Simulation summary

Ru2Al4Si (Pnma, no. 62); r²SCAN; shear modulus: 89 GPa; Young's modulus: 222 GPa
HgGa2Si6Se2 (P-3m1); HSE06 with spin-orbit coupling where it matters, over all directions; mean electron mass: 0.92 electron masses
Zn2ZrMo4N8 (P2/m, no. 10); HSE06; calculated band gap: 0.00 eV
Hf4Zr6Ir9AuGe2Sb8 (Cm, no. 8); r²SCAN+rVV10; volume: 20.6 Å³ per atom
Cs2TlCdGaTe4 (P2_12_12_1, no. 19); HSE06; energy of formation: -0.79 eV per atom
Ba2BiIrO6 (C2/m, no. 12); r²SCAN; highest vibration at Γ, without the longitudinal shift: 696 cm⁻¹
AlTi4N3 MAX phase, spin-orbit: if heavy; phonons alone in r²SCAN, at 300 K; phonon-limited resistivity at 300 K: 44.78 μΩ cm; mean free path of electrons at 300 K in r2SCAN, with any correction for spin-orbit coupling: 12.7 nm [measured: resistivity 261 μΩ cm (295 K, research group's compilation)]
Mg15Al2N2 (P3m1, no. 156); r²SCAN; calculated band gap: 0.00 eV
YGaN2 (Pbca); r²SCAN; volume: 13.1 Å³ per atom
Li2InIrS4 (R-3m, no. 166); r²SCANh; calculated band gap: 1.84 eV
Föppl-structure lithium peroxide; r²SCAN+rVV10; energy of formation: -1.57 eV per atom [measured: formation enthalpy -634.3 kJ/mol, or -1.644 eV/atom (298.15 K)]
rhenium triboride (P-6m2, no. 187); PBEsol; density: 10.91 g/cm³; energy above competing phases: 19 meV/atom; states at Fermi level: 0.16 per eV per atom